Relaxed structures from a DFT study of interstitial Pt in BeO (P63mc)

They can include metastable forms and reference structures, such as a clean host or a free molecule. Learned potentials proposed many of the starting structures, and made any amorphous part.

A periodic cell (Be52O52Pt, charge +4), relaxed in r2SCAN with forces of up to 0.26 eV/Å left:
105
Lattice="6.7271 6.991 0 -2.6908 9.3213 0 4.0363 2.3303 8.741" pbc="T T T"
Be 1.365 3.9 0.023
Be 0.004 6.212 0.012
Be 2.677 6.232 0.019
Be 1.369 8.557 0.024
Be 2.705 10.877 0.034
Be 5.381 10.882 0.015
Be 1.351 13.19 0.032
Be 3.998 8.589 0.052
Be 0.057 10.895 0.077
Be 4.046 13.152 0.062
Pt 6.741 7 0.652
O 0.001 6.231 1.647
O 1.351 3.879 1.665
O 4.048 3.891 1.704
O 2.708 6.218 1.655
O 4.059 8.546 1.681
O 1.346 8.551 1.667
O 0.005 10.873 1.728
O 2.7 10.886 1.715
O 5.401 10.873 1.655
O 4.034 13.214 1.713
O 5.44 6.248 1.917
O 6.74 8.475 1.933
O -1.395 8.582 1.938
Be 2.686 3.122 2.202
Be 1.35 5.45 2.181
Be 4.006 5.444 2.187
Be 0.051 7.738 2.196
Be 2.691 7.767 2.193
Be 1.361 10.086 2.207
Be 4.065 10.106 2.198
Be 6.737 10.147 2.189
Be 2.694 12.427 2.179
Be 5.416 12.422 2.197
Be 5.277 7.832 2.433
Be 4.038 14.645 2.434
Be -1.237 10.157 2.455
O 1.353 5.447 3.828
O 0.004 7.76 3.846
O 2.691 7.777 3.834
O 6.74 10.101 3.834
O 5.413 12.423 3.839
O 2.7 3.113 3.898
O 4.04 5.458 3.856
O 1.351 10.098 3.904
O 4.059 10.091 3.858
O 5.36 7.787 3.977
O 8.109 7.785 4.016
O 2.696 12.424 4.03
O 4.05 14.731 3.98
Be 1.315 3.921 4.348
Be 3.999 3.949 4.279
Be 2.727 10.806 4.268
Be 2.67 6.239 4.359
Be 5.394 6.226 4.432
Be 1.343 8.497 4.357
Be 4.009 8.535 4.421
Be 6.711 8.581 4.432
Be 0.017 10.887 4.388
Be 5.417 10.881 4.366
Be 4.161 13.215 4.411
Be 6.75 13.201 4.388
Be 5.414 15.509 4.442
Be 2.742 12.448 5.877
O 2.664 6.253 6.009
O 1.331 8.519 6.017
O 4.023 8.516 6.045
O 5.429 10.885 6.011
O 8.061 10.908 6.008
O 4.083 13.191 6.043
O 6.729 13.206 6.046
O 4.044 3.932 6.095
O 5.414 6.232 6.054
O 9.41 8.544 6.129
O 6.699 8.575 6.056
O 2.73 10.851 6.1
O 5.379 15.49 6.065
Be 2.633 3.171 6.33
Be 1.361 10.018 6.332
Be 4.027 5.667 6.494
Be 7.888 7.659 6.503
Be 4.236 9.996 6.491
Be 2.67 7.776 6.589
Be 5.38 7.775 6.598
Be 6.747 10.122 6.588
Be 5.418 12.421 6.601
Be 8.062 12.461 6.577
Be 4.039 14.728 6.609
Be 6.723 14.729 6.599
Be 4.14 4.037 7.762
Be 9.286 8.473 7.812
Be 2.871 10.885 7.765
O 4.046 5.504 8.14
O 4.106 10.086 8.138
O 9.419 10.123 8.1
O 8.086 17.082 8.113
O 8.021 7.73 8.16
O 2.681 7.785 8.233
O 5.385 7.774 8.23
O 6.757 10.113 8.231
O 2.716 12.441 8.185
O 8.084 12.432 8.232
O 6.732 5.416 8.255
O 5.391 12.436 8.254
O 6.741 14.767 8.256

A periodic cell (Be52O52Pt, charge +2), relaxed in r2SCAN with forces of up to 0.32 eV/Å left:
105
Lattice="6.7271 6.991 0 -2.6908 9.3213 0 4.0363 2.3303 8.741" pbc="T T T"
Be 2.696 10.908 0.009
Be 1.326 13.23 0
O -0.807 8.73 1.541
O -0.038 6.233 1.644
O 4.861 6.399 1.557
O 1.49 8.597 1.632
O 4.001 8.651 1.649
O 5.394 10.842 1.634
O 1.314 3.865 1.662
O 4.023 3.938 1.661
O 2.546 6.221 1.66
O 6.739 8.331 1.653
O 0.082 10.98 1.655
O 2.72 10.968 1.662
O 4.07 13.268 1.659
Pt 4.037 15.432 1.768
Be 5.399 12.34 2.04
Be 0.254 7.782 2.099
Be 2.706 3.156 2.194
Be 1.29 5.42 2.194
Be 3.856 5.435 2.219
Be 2.72 7.78 2.18
Be 5.189 7.849 2.244
Be 6.729 10.114 2.206
Be -1.126 10.183 2.24
Be 1.407 10.155 2.173
Be 4.005 10.15 2.191
Be 2.663 12.505 2.209
Be 5.171 14.052 3.229
O 2.679 3.129 3.841
O 1.318 5.436 3.846
O -0.114 7.723 3.782
O 2.669 7.768 3.834
O 5.35 7.77 3.849
O 1.33 10.098 3.829
O 4.024 10.123 3.837
O 6.704 10.103 3.817
O 5.344 12.52 3.79
O 4.012 5.445 3.852
O 8.088 7.794 3.858
O 2.661 12.444 3.86
O 4.079 14.702 4.132
Be 1.339 3.881 4.382
Be 4.003 3.903 4.393
Be 2.68 6.22 4.395
Be 5.342 6.214 4.421
Be 1.366 8.57 4.37
Be 4.007 8.557 4.392
Be 6.7 8.558 4.38
Be 0.011 10.917 4.392
Be 2.67 10.878 4.373
Be 5.361 10.852 4.373
Be 6.784 13.164 4.455
Be 5.367 15.666 4.539
Be 3.896 13.139 4.561
O 4.026 3.892 6.026
O 2.677 6.217 6.032
O 1.324 8.536 5.984
O 4.015 8.548 6.013
O 6.704 8.555 6.007
O 9.403 8.565 6.014
O 2.68 10.88 6.007
O 5.383 10.899 5.991
O 8.054 10.887 6.011
O 6.713 13.216 6.035
O 5.358 6.221 6.054
O 4.021 13.178 6.11
O 5.392 15.566 6.091
Be 2.673 3.129 6.535
Be 2.678 7.769 6.544
Be 1.329 10.102 6.506
Be 4.042 10.099 6.516
Be 6.722 10.104 6.548
Be 4.023 5.437 6.57
Be 5.362 7.773 6.559
Be 8.046 7.8 6.564
Be 2.66 12.423 6.575
Be 5.381 12.426 6.595
Be 8.067 12.43 6.568
Be 4.019 14.771 6.594
Be 6.725 14.773 6.586
O 4.087 10.089 8.146
O 8.064 17.082 8.119
O 4.025 5.415 8.227
O 6.718 5.453 8.223
O 2.68 7.769 8.208
O 5.353 7.76 8.203
O 8.006 7.77 8.171
O 6.736 10.1 8.191
O 9.396 10.125 8.171
O 2.696 12.448 8.191
O 5.394 12.445 8.223
O 8.06 12.447 8.201
O 6.723 14.782 8.22
Be 9.285 8.587 8.616
Be 2.795 10.908 8.605
Be 4.028 3.85 8.694
Be 5.367 6.21 8.738
Be 4.034 8.551 8.684
Be 6.677 8.551 8.74
Be 5.429 10.896 8.713
Be 8.055 10.904 8.727
Be 4.053 13.236 8.737
Be 9.41 13.186 8.703
Be 8.065 15.558 8.672

A periodic cell (Be52O52Pt), relaxed in r2SCAN with forces of up to 0.36 eV/Å left:
105
Lattice="6.7271 6.991 0 -2.6908 9.3213 0 4.0363 2.3303 8.741" pbc="T T T"
Be 0.025 1.539 0.006
Be -0.041 6.258 0.011
Be 1.419 8.546 0
Be 4.064 8.555 0.015
Be 2.667 10.849 0.004
Be 5.373 10.881 0.013
Pt -1.811 8.265 0.766
O 1.414 8.528 1.637
O 0.019 10.956 1.632
O 1.319 3.894 1.652
O 3.999 3.894 1.666
O -0.019 6.222 1.675
O 2.617 6.216 1.656
O 5.175 6.214 1.696
O 4.055 8.556 1.663
O 6.737 8.565 1.669
O 2.646 10.824 1.666
O 5.359 10.881 1.662
O 3.895 13.055 1.711
Be 2.668 3.144 2.183
Be 1.303 5.43 2.193
Be 3.902 5.438 2.209
Be 2.721 7.765 2.183
Be 5.383 7.768 2.2
Be 1.302 10.068 2.191
Be 4.018 10.097 2.189
Be 6.703 10.116 2.186
Be 2.588 12.333 2.215
Be 5.346 12.437 2.193
Be 0.167 7.737 2.324
Be -1.293 10.278 2.32
Be 3.633 14.559 2.284
O -0.93 8.797 2.374
O 2.682 3.137 3.832
O 1.345 5.415 3.847
O 2.713 7.762 3.831
O 5.386 7.777 3.844
O 6.703 10.133 3.831
O 5.374 12.447 3.829
O 3.956 14.74 3.82
O 3.999 5.447 3.851
O 1.327 10.093 3.874
O 4.016 10.108 3.864
O 2.65 12.407 3.887
O 0.126 7.669 3.97
O 8.04 7.946 3.969
Be 5.42 15.577 4.094
Be 4.037 8.522 4.345
Be 5.388 10.908 4.337
Be 1.334 3.886 4.377
Be 3.991 3.912 4.362
Be 2.666 6.217 4.386
Be 5.353 6.233 4.392
Be 1.376 8.52 4.41
Be 6.691 8.6 4.42
Be -0.014 10.929 4.411
Be 2.67 10.867 4.371
Be 4.046 13.213 4.354
Be 6.746 13.168 4.42
O 3.997 3.936 5.989
O 2.671 6.229 6.035
O 5.369 6.222 6.028
O 1.358 8.538 6.022
O 4.031 8.507 5.98
O 9.409 8.588 6.023
O 5.422 10.902 5.962
O 8.078 10.882 6.029
O 4.076 13.249 5.963
O 5.386 15.563 6
O 6.681 8.576 6.055
O 6.731 13.183 6.052
O 2.711 10.9 6.163
Be 4.203 10.001 6.416
Be 2.683 12.651 6.417
Be 8.041 7.771 6.532
Be 1.242 10.053 6.525
Be 5.397 12.443 6.541
Be 4.069 14.813 6.528
Be 6.693 14.757 6.531
Be 2.684 3.124 6.569
Be 4.011 5.474 6.572
Be 2.673 7.77 6.569
Be 5.371 7.759 6.577
Be 6.752 10.115 6.57
Be 8.069 12.431 6.578
Be 3.1 11.13 7.777
O 4.255 10.074 8.009
O 2.77 12.652 8.009
O 7.74 16.909 8.067
O 4.013 5.454 8.213
O 6.724 5.494 8.191
O 2.661 7.778 8.214
O 5.336 7.772 8.211
O 7.976 7.778 8.2
O 6.779 10.113 8.213
O 9.432 10.102 8.211
O 5.365 12.419 8.196
O 8.07 12.43 8.225
O 6.657 14.692 8.206
Be 5.359 6.233 8.739
Be 6.674 8.55 8.74
Be 9.299 8.546 8.735
Be 4.068 13.293 8.73
Be 7.985 15.45 8.739
Be 5.354 15.556 8.733

A periodic cell (Be52O52Pt, charge -2), relaxed in r2SCAN with forces of up to 0.57 eV/Å left:
105
Lattice="6.7271 6.991 0 -2.6908 9.3213 0 4.0363 2.3303 8.741" pbc="T T T"
Be 0.006 6.187 0.001
Be 2.715 6.224 0.01
Be -1.304 8.526 0.01
Be 1.391 8.532 0.006
Be 0.022 10.839 0.023
Be 1.352 13.192 0.021
Be 4.071 13.184 0.012
Be 5.328 10.652 0.124
O 4.811 9.313 0.791
O 2.788 10.836 1.616
O 1.431 3.939 1.656
O 5.324 6.119 1.659
O 0.069 6.25 1.668
O 2.696 6.18 1.669
O -1.262 8.444 1.656
O 1.374 8.515 1.664
Pt 6.647 8.517 1.651
O 0.177 10.823 1.668
O 1.367 13.152 1.665
O 4.042 13.236 1.664
O 5.505 11.134 1.784
Be 4.182 9.925 2.064
Be 2.712 3.042 2.183
Be 1.379 5.444 2.182
Be 4.014 5.355 2.187
Be 0.046 7.748 2.192
Be 1.491 10.061 2.186
Be 2.751 12.375 2.17
Be 5.403 12.55 2.228
Be 4.049 14.777 2.189
Be -1.079 9.97 2.32
Be 6.766 10.428 2.333
Be 2.552 7.659 2.357
Be 5.099 7.512 2.464
O 3.846 8.345 2.457
O 2.72 3.061 3.842
O 1.34 5.387 3.839
O 4.041 5.404 3.844
O -0.016 7.762 3.846
O 1.423 10.056 3.849
O 2.717 12.407 3.829
O 6.753 10.136 3.939
O 4.094 10.153 3.932
O 5.387 12.473 3.874
O 4.048 14.742 3.853
O 2.488 7.635 4.023
O 5.434 7.657 4.042
O 8.197 7.691 3.964
Be 3.98 8.52 4.15
Be 4.069 3.849 4.341
Be 6.782 8.505 4.348
Be 6.718 13.216 4.349
Be 1.373 3.855 4.38
Be 2.673 6.156 4.413
Be 0.08 10.817 4.389
Be 2.757 10.842 4.377
Be 5.386 10.892 4.412
Be 4.054 13.198 4.373
Be 5.394 15.495 4.423
Be 5.413 6.152 4.454
Be 1.304 8.514 4.457
O 6.688 13.239 5.938
O 4.078 3.855 5.979
O 2.725 6.18 6.002
O 2.71 10.841 6.027
O 8.099 10.858 5.984
O 4.056 13.191 6.013
O 6.769 17.807 5.998
O 5.416 6.171 6.058
O 1.327 8.536 6.087
O 4.036 8.521 6.061
O 6.764 8.539 6.051
O 5.41 10.876 6.062
O 5.375 15.507 6.066
Be 2.716 3.043 6.426
Be 8.048 12.479 6.405
Be 4.05 5.446 6.52
Be 5.384 7.769 6.54
Be 6.747 10.083 6.546
Be 2.75 12.379 6.502
Be 2.716 7.744 6.592
Be 8.085 7.748 6.564
Be 1.373 10.076 6.589
Be 4.062 10.051 6.555
Be 5.403 12.421 6.558
Be 4.046 14.727 6.596
Be 6.727 14.748 6.589
O 7.912 12.58 7.884
O 9.447 9.989 7.975
O 4.08 5.45 8.101
O 2.769 12.378 8.11
O 6.739 5.409 8.235
O 8.08 7.749 8.218
O 2.702 7.767 8.228
O 5.41 7.764 8.214
O 4.079 10.081 8.213
O 6.783 10.109 8.213
O 5.382 12.418 8.201
O 6.714 14.782 8.225
O 8.099 17.083 8.23
Be 4.052 3.841 8.342
Be 8.165 10.997 8.409
Be 5.382 6.202 8.736
Be 9.427 8.544 8.724
Be 6.737 13.207 8.693

A periodic cell (Be52O52Pt, charge -4), relaxed in r2SCAN with forces of up to 0.35 eV/Å left:
105
Lattice="6.7271 6.991 0 -2.6908 9.3213 0 4.0363 2.3303 8.741" pbc="T T T"
Be 1.357 3.833 0.007
Be 0.034 6.203 0.008
Be 2.726 6.209 0.007
Be 1.343 8.511 0.004
Be 0.06 10.816 0.004
Be 1.361 13.224 0.038
Be 4.075 13.257 0.023
Be 5.544 6.441 0.109
Be 5.368 10.775 0.08
Be -1.771 9.025 0.24
O 5.001 9.307 0.625
Pt 6.723 8.361 1.54
O 2.832 10.81 1.611
O 1.421 3.878 1.674
O 2.68 6.144 1.693
O 0.073 6.196 1.684
O -1.234 8.36 1.732
O 1.364 8.499 1.681
O 0.185 10.792 1.681
O 1.358 13.104 1.693
O 4.046 13.223 1.677
O 5.283 6.048 1.774
O 5.5 11.089 1.781
Be 4.291 9.866 1.992
Be 2.7 3 2.193
Be 3.99 5.315 2.218
Be 1.37 5.394 2.179
Be 0.068 7.698 2.19
O 3.863 8.342 2.209
Be 1.518 10.036 2.178
Be 2.763 12.354 2.174
Be 5.409 12.521 2.231
Be 4.047 14.769 2.224
Be 2.579 7.656 2.326
Be -1.058 9.889 2.318
Be 6.744 10.278 2.369
Be 5.104 7.521 2.47
Be 6.771 8.561 3.741
O 1.359 5.421 3.835
O 1.436 10.047 3.837
O 2.728 12.389 3.834
O 2.715 3.052 3.855
O 4.029 5.375 3.883
O 0.025 7.75 3.87
O 4.107 10.094 3.94
O 5.388 12.471 3.869
O 4.057 14.743 3.88
O 5.528 16.986 3.939
O 2.586 7.681 4
O 6.743 10.215 3.981
O 5.366 7.662 4.052
Be 4.073 3.828 4.361
Be 1.359 3.89 4.371
Be 2.693 6.174 4.406
Be 4.027 8.527 4.373
Be 0.075 10.795 4.378
Be 2.772 10.814 4.379
Be 5.381 10.889 4.438
Be 4.062 13.201 4.378
Be 6.725 13.213 4.355
Be 5.408 15.501 4.446
Be 5.419 6.161 4.458
Be 1.341 8.516 4.452
O 8.07 10.915 5.941
O 6.687 13.252 5.943
O 4.071 3.843 5.991
O 2.726 6.194 5.999
O 2.711 10.825 6.006
O 4.074 13.212 5.987
O 6.78 17.786 5.963
O 5.435 6.167 6.057
O 1.349 8.533 6.089
O 4.041 8.512 6.067
O 5.393 10.9 6.071
O 5.389 15.515 6.081
O 6.762 8.548 6.181
Be 2.659 3.031 6.324
Be 8.042 12.491 6.404
Be 4.076 5.439 6.504
Be 6.728 10.069 6.544
Be 2.782 12.365 6.534
Be 2.719 7.746 6.609
Be 5.433 7.776 6.572
Be 8.075 7.781 6.619
Be 1.381 10.1 6.612
Be 4.06 10.069 6.637
Be 5.397 12.429 6.578
Be 4.062 14.728 6.609
Be 6.733 14.767 6.603
O 9.172 9.973 7.812
O 7.904 12.608 7.896
O 3.017 12.317 8.025
O 4.077 5.489 8.068
O 6.762 5.403 8.245
O 5.413 7.71 8.244
O 2.697 7.77 8.241
O 4.194 9.983 8.194
O 6.74 10.131 8.247
O 5.447 12.436 8.213
O 6.729 14.807 8.241
O 8.078 17.118 8.225
O 8.072 7.741 8.269
Be 3.503 3.982 8.375
Be 8.056 11.004 8.388
Be 6.742 13.237 8.701

A periodic cell (Be52O52Pt, charge -3, net moment 1 μB), relaxed in r2SCAN with forces of up to 0.19 eV/Å left:
105
Lattice="6.7271 6.991 0 -2.6908 9.3213 0 4.0363 2.3303 8.741" pbc="T T T"
Be 1.348 3.853 0.009
Be 0.017 6.184 0.023
Be 2.716 6.219 0.016
Be 5.394 6.221 0
Be 1.373 8.535 0.018
Be -1.321 8.564 0.015
Be -0.027 10.82 0.026
Be 1.343 13.191 0.033
Be 4.052 13.201 0.026
Be 5.37 10.777 0.073
O 5.059 9.335 0.612
Pt 6.756 8.471 1.628
O 2.819 10.819 1.606
O 1.42 3.92 1.679
O 5.332 6.123 1.68
O 0.062 6.223 1.684
O 2.689 6.16 1.686
O -1.251 8.408 1.676
O 1.355 8.503 1.677
O 0.204 10.817 1.69
O 1.371 13.143 1.679
O 4.038 13.232 1.673
O 5.483 11.121 1.799
Be 4.285 9.879 1.971
O 3.848 8.357 2.14
Be 2.708 3.031 2.194
Be 1.378 5.424 2.195
Be 4.024 5.361 2.195
Be 0.052 7.722 2.206
Be 1.517 10.049 2.187
Be 2.755 12.359 2.173
Be 4.048 14.787 2.199
Be 2.585 7.672 2.325
Be -1.028 9.924 2.34
Be 5.394 12.54 2.251
Be 6.737 10.369 2.381
Be 5.106 7.588 2.47
Be 6.749 8.516 3.828
O 1.435 10.05 3.848
O 2.723 12.39 3.832
O 2.715 3.055 3.853
O 1.358 5.418 3.85
O 4.041 5.383 3.855
O 0.017 7.746 3.862
O 4.101 10.086 3.947
O 5.377 12.473 3.886
O 4.049 14.752 3.859
O 2.594 7.693 3.989
O 6.752 10.212 3.987
O 5.543 16.977 3.97
O 5.316 7.656 4.067
Be 4.066 3.835 4.349
Be 1.373 3.875 4.4
Be 2.692 6.181 4.397
Be 1.339 8.515 4.443
Be 4.012 8.53 4.402
Be 0.078 10.805 4.396
Be 2.769 10.818 4.374
Be 5.378 10.881 4.438
Be 4.048 13.205 4.383
Be 6.72 13.206 4.363
Be 5.404 15.493 4.444
Be 5.407 6.161 4.451
O 6.678 13.235 5.948
O 4.068 3.856 5.982
O 2.707 6.199 5.991
O 5.434 6.177 6.047
O 2.706 10.825 6.014
O 8.093 10.877 5.991
O 4.053 13.2 6.003
O 6.774 17.79 5.991
O 1.338 8.523 6.081
O 4.03 8.523 6.096
O 5.387 10.88 6.086
O 5.38 15.501 6.078
O 6.754 8.54 6.158
Be 2.695 3.026 6.402
Be 8.033 12.472 6.423
Be 4.067 5.464 6.481
Be 6.737 10.06 6.549
Be 2.746 12.375 6.533
Be 2.703 7.739 6.61
Be 5.429 7.774 6.566
Be 8.058 7.762 6.568
Be 1.37 10.078 6.59
Be 4.051 10.071 6.598
Be 5.384 12.422 6.581
Be 4.046 14.724 6.603
Be 6.722 14.748 6.592
O 9.342 9.932 7.925
O 7.868 12.58 7.909
O 4.088 5.565 8.028
O 2.865 12.309 8.061
O 6.738 5.406 8.242
O 8.079 7.731 8.247
O 2.687 7.764 8.246
O 5.407 7.759 8.248
O 4.077 10.053 8.236
O 6.757 10.12 8.245
O 5.384 12.424 8.217
O 6.711 14.789 8.23
O 8.093 17.076 8.231
Be 3.687 4.044 8.378
Be 8.125 10.98 8.435
Be 6.711 13.216 8.701

A periodic cell (Be52O52Pt, charge -1, net moment 1 μB), relaxed in r2SCAN with forces of up to 0.44 eV/Å left:
105
Lattice="6.7271 6.991 0 -2.6908 9.3213 0 4.0363 2.3303 8.741" pbc="T T T"
Be 0.007 1.558 0.005
Be -0.028 6.237 0.015
Be 4.043 8.545 0.008
Be 2.639 10.851 0.025
Be 5.355 10.885 0.01
Pt -1.483 8.487 1.202
O 1.317 3.899 1.637
O 4.013 3.908 1.639
O 2.655 6.19 1.643
O 5.23 6.215 1.647
O 1.477 8.458 1.584
O 4.061 8.549 1.647
O 5.332 10.896 1.649
O -0.009 11.044 1.57
O 0.014 6.16 1.67
O 6.694 8.635 1.66
O 2.616 10.821 1.668
O 3.913 13.09 1.654
Be 2.681 3.172 2.152
Be 1.332 5.41 2.188
Be 3.961 5.438 2.178
Be 2.75 7.744 2.155
Be 5.399 7.776 2.181
Be 1.118 9.967 2.24
Be 3.981 10.099 2.173
Be 6.676 10.153 2.182
Be 2.604 12.341 2.178
Be 5.343 12.452 2.179
Be 3.756 14.613 2.238
Be 1.378 1.035 2.356
Be 0.217 7.688 2.359
O -0.4 9.107 2.73
O 2.695 3.143 3.812
O 1.371 5.376 3.845
O 4.03 5.448 3.831
O 2.718 7.744 3.813
O 5.361 7.79 3.834
O 4.001 10.104 3.848
O 6.667 10.175 3.833
O 5.356 12.432 3.828
O 4.005 14.768 3.826
O 1.339 10.099 3.934
O 2.666 12.423 3.855
O 0.164 7.528 4.014
O 7.939 8.062 4.013
Be 5.494 15.617 4.129
Be 4.014 3.909 4.344
Be 4.016 8.528 4.339
Be 5.345 10.909 4.34
Be 4.048 13.231 4.348
Be 1.337 3.867 4.369
Be 2.68 6.2 4.372
Be 5.378 6.244 4.369
Be 1.376 8.471 4.403
Be 6.619 8.65 4.438
Be -0.046 10.947 4.402
Be 2.663 10.875 4.361
Be 6.749 13.082 4.444
O 4.003 3.921 5.978
O 2.669 6.212 6.028
O 5.366 6.229 6.01
O 1.348 8.498 6.01
O 4.011 8.517 5.979
O 9.38 8.595 6.009
O 5.38 10.89 5.977
O 8.066 10.87 6.024
O 4.055 13.239 5.971
O 5.398 15.564 5.974
O 6.646 8.581 6.07
O 2.678 10.886 6.098
O 6.711 13.14 6.077
Be 1.21 10.029 6.416
Be 2.684 12.57 6.443
Be 8.03 7.779 6.515
Be 4.123 10.038 6.45
Be 6.694 14.732 6.526
Be 4.059 14.808 6.503
Be 2.68 3.124 6.563
Be 4.019 5.459 6.555
Be 2.673 7.758 6.564
Be 5.349 7.767 6.572
Be 6.722 10.113 6.568
Be 5.361 12.421 6.566
Be 8.059 12.415 6.586
Be 2.648 10.868 7.884
O 4.118 10.053 8.034
O 2.687 12.548 8.027
O 7.893 16.993 7.982
O 4.01 5.46 8.197
O 6.714 5.481 8.152
O 2.666 7.78 8.21
O 5.35 7.767 8.203
O 8.024 7.773 8.177
O 6.751 10.101 8.19
O 9.425 10.102 8.205
O 5.338 12.412 8.199
O 8.057 12.425 8.225
O 6.675 14.72 8.193
Be 5.36 6.226 8.727
Be 6.701 8.542 8.727
Be 9.388 8.535 8.717
Be 5.391 10.854 8.719
Be 4.015 13.252 8.702
Be 5.359 15.547 8.714
Be 8.018 15.523 8.722

A periodic cell (Be52O52Pt, charge +1, net moment 1 μB), relaxed in r2SCAN with forces of up to 0.41 eV/Å left:
105
Lattice="6.7271 6.991 0 -2.6908 9.3213 0 4.0363 2.3303 8.741" pbc="T T T"
Be 2.654 6.227 0.004
Be -0.003 10.905 0.005
Be 2.679 10.889 0.011
O 4.963 6.379 1.546
O -0.798 8.802 1.522
O 4.01 13 1.548
O 4.029 3.932 1.649
O -0.034 6.237 1.63
O 1.494 8.564 1.64
O 4.032 8.623 1.65
O 5.397 10.844 1.629
O 1.325 3.903 1.653
O 2.577 6.221 1.659
O 6.744 8.543 1.653
O 2.68 10.893 1.657
O 0.06 10.995 1.657
Pt 4.129 15.145 1.875
Be 5.367 12.348 2.023
Be 0.21 7.802 2.086
Be 2.701 3.172 2.181
Be 1.3 5.438 2.179
Be 3.912 5.453 2.194
Be 2.746 7.774 2.177
Be 5.309 7.833 2.192
Be 1.368 10.128 2.167
Be 4.015 10.13 2.174
Be 6.733 10.099 2.176
Be -1.226 10.219 2.196
Be 2.658 12.437 2.176
Be 5.211 14.087 3.364
O 2.677 3.139 3.837
O 1.328 5.448 3.845
O 4.028 5.453 3.848
O -0.092 7.74 3.816
O 2.679 7.775 3.834
O 5.372 7.773 3.841
O 1.324 10.097 3.827
O 4.028 10.127 3.832
O 6.703 10.131 3.829
O 5.339 12.542 3.8
O 8.073 7.814 3.857
O 2.659 12.437 3.855
O 4.078 14.701 4.251
Be 1.337 3.89 4.376
Be 4.005 3.907 4.38
Be 2.692 6.226 4.381
Be 5.352 6.228 4.427
Be 1.366 8.571 4.367
Be 4.025 8.557 4.371
Be 6.699 8.579 4.371
Be 0.003 10.923 4.378
Be 2.666 10.875 4.367
Be 5.362 10.863 4.369
Be 6.801 13.159 4.46
Be 3.876 13.135 4.582
Be 5.354 15.712 4.562
O 4.025 3.903 6.018
O 2.672 6.218 6.017
O 1.324 8.532 5.979
O 4.021 8.557 6
O 6.704 8.566 6.009
O 9.397 8.578 6.005
O 2.674 10.88 6.003
O 5.376 10.898 5.995
O 8.056 10.893 6.012
O 6.708 13.21 6.035
O 5.345 6.241 6.065
O 4.009 13.159 6.133
O 5.399 15.59 6.108
Be 2.68 3.137 6.543
Be 2.683 7.771 6.53
Be 1.319 10.101 6.5
Be 4.029 10.103 6.522
Be 4.019 5.449 6.572
Be 5.361 7.787 6.564
Be 8.05 7.819 6.581
Be 6.721 10.111 6.55
Be 2.643 12.421 6.593
Be 5.37 12.419 6.604
Be 8.068 12.432 6.572
Be 4.011 14.777 6.586
Be 6.719 14.772 6.58
O 4.06 10.095 8.149
O 8.033 17.067 8.088
O 4.024 5.44 8.21
O 6.709 5.457 8.215
O 2.687 7.765 8.169
O 5.358 7.781 8.202
O 8.017 7.781 8.18
O 6.732 10.107 8.192
O 9.405 10.13 8.176
O 5.377 12.431 8.225
O 8.058 12.445 8.201
O 2.67 12.452 8.199
O 6.696 14.753 8.19
Be 4.024 3.889 8.734
Be 5.365 6.229 8.736
Be 4.021 8.557 8.683
Be 9.324 8.582 8.658
Be 2.745 10.909 8.653
Be 5.411 10.885 8.725
Be 8.065 10.897 8.737
Be 9.411 13.197 8.707
Be 8.047 15.517 8.663
Be 5.361 15.559 8.733

A periodic cell (Be52O52Pt, charge +3, net moment 1 μB), relaxed in r2SCAN with forces of up to 0.19 eV/Å left:
105
Lattice="6.7271 6.991 0 -2.6908 9.3213 0 4.0363 2.3303 8.741" pbc="T T T"
Be 1.362 3.896 0.018
Be 0.008 6.2 0.027
Be 2.68 6.235 0.015
Be 1.361 8.557 0.034
Be 3.985 8.595 0.021
Be 2.695 10.885 0.03
Be 5.369 10.893 0.017
Be 1.356 13.206 0.024
Be 0.057 10.905 0.065
Be 4.038 13.152 0.062
Pt 6.741 6.986 0.632
O 1.358 3.871 1.657
O 4.05 3.892 1.677
O 0.022 6.216 1.657
O 2.721 6.215 1.65
O 1.368 8.543 1.673
O 4.071 8.545 1.667
O 0.009 10.865 1.71
O 2.701 10.879 1.689
O 5.4 10.869 1.653
O 4.05 13.217 1.697
O 5.454 6.234 1.937
O 6.757 8.476 1.931
O -1.295 8.525 2.032
Be 2.699 3.117 2.198
Be 1.363 5.44 2.179
Be 4.026 5.433 2.194
Be 0.066 7.732 2.237
Be 2.71 7.764 2.19
Be 1.371 10.084 2.208
Be 4.058 10.107 2.196
Be 6.741 10.125 2.183
Be 2.701 12.429 2.202
Be 5.418 12.423 2.198
Be 5.302 7.824 2.414
Be -1.227 10.104 2.438
Be 4.096 14.657 2.432
O 1.36 5.448 3.82
O 2.708 7.772 3.834
O 6.733 10.104 3.827
O 5.403 12.427 3.842
O 2.709 3.113 3.89
O 4.045 5.444 3.865
O 0.045 7.74 3.895
O 1.361 10.101 3.905
O 4.051 10.098 3.861
O 2.702 12.425 3.9
O 5.365 7.79 3.97
O 8.114 7.787 4.014
O 4.05 14.718 3.993
Be 1.316 3.921 4.323
Be 4.048 3.918 4.308
Be 2.726 10.861 4.299
Be 2.683 6.229 4.353
Be 5.399 6.22 4.419
Be 1.366 8.501 4.367
Be 4.016 8.541 4.414
Be 6.72 8.58 4.417
Be 0.023 10.889 4.382
Be 5.41 10.886 4.357
Be 4.091 13.181 4.413
Be 6.749 13.194 4.392
Be 5.423 15.497 4.424
O 2.669 6.248 6.008
O 1.345 8.521 6.021
O 4.029 8.525 6.044
O 6.7 8.578 6.049
O 5.414 10.888 6.008
O 8.025 10.928 5.957
O 4.074 13.195 6.047
O 6.725 13.209 6.048
O 4.043 3.939 6.086
O 5.415 6.237 6.051
O 9.403 8.549 6.113
O 2.727 10.859 6.113
O 5.386 15.499 6.06
Be 2.596 3.194 6.316
Be 1.345 10.022 6.348
Be 2.752 12.472 6.338
Be 4.035 5.641 6.483
Be 7.911 7.675 6.486
Be 4.214 10.012 6.49
Be 2.68 7.773 6.584
Be 5.382 7.777 6.593
Be 6.733 10.128 6.572
Be 5.417 12.425 6.591
Be 8.055 12.463 6.564
Be 4.049 14.744 6.595
Be 6.726 14.735 6.591
Be 3.983 4.032 7.835
Be 9.273 8.546 7.83
Be 2.827 10.803 7.834
O 9.29 10.196 7.967
O 4.029 5.508 8.145
O 8.026 7.751 8.15
O 2.722 12.463 8.083
O 8.068 17.05 8.085
O 6.733 5.425 8.244
O 2.681 7.787 8.229
O 5.387 7.773 8.229
O 4.102 10.072 8.153
O 6.729 10.119 8.22
O 5.38 12.434 8.244
O 8.067 12.452 8.221
O 6.735 14.77 8.243
